First-principles data

Zr6CoPd2 (P-62m) | DFT (r2SCAN) | resistivity times mean free path along worst axis 31.1 ×10⁻¹⁶ Ω m²
TlAgHgS2 (C2/m) | r2SCAN+rVV10 shifted to the HSE06 gap | calculated onset above band gap 0.29 eV | onset of direct absorption at 10 per μm 2.11 eV | direct absorption at 589 nm 9.9 per μm | efficiency of an ideal solar cell 0.5 μm thick by direct absorption 23.8 %
CaPt3Si2 (C2/m) | DFT (r2SCAN) | volume 17.4 Å³/atom
C13H15F5OZn (P-1) | hybrid DFT (HSE06) | calculated band gap 5.45 eV
MoP2O7 (Pa-3) | r2SCAN+U | magnetisation 0.16 T
Ni5Ga2Si (I4/mmm) | DFT (r2SCAN) | absorption of a small sphere in water (400 to 700 nm) 21 μm²/μm³ | absorption of a small sphere in water (700 to 1350 nm) 4.1 μm²/μm³
L12 LuPt3 | DFT (r2SCAN) | volume 16.6 Å³/atom; vs observed: volume = 16.33 Å³/atom (diffraction)
Ti2Te (Cmcm) | DFT (r2SCAN) | permittivity at 633 nm (ε1) 1.2 | permittivity at 633 nm (ε2) 21